Calculated properties

crystal; symmetry; functional; result; measured
rock-salt tin selenide; -; GGA-PBE; atomic volume 28 A^3/atom; volume = 27.27 Å³/atom (diffraction)
barium hafnium titanium oxide (BaHfTi2O7); Imma; r²SCAN; E_f -3.3 eV/atom; -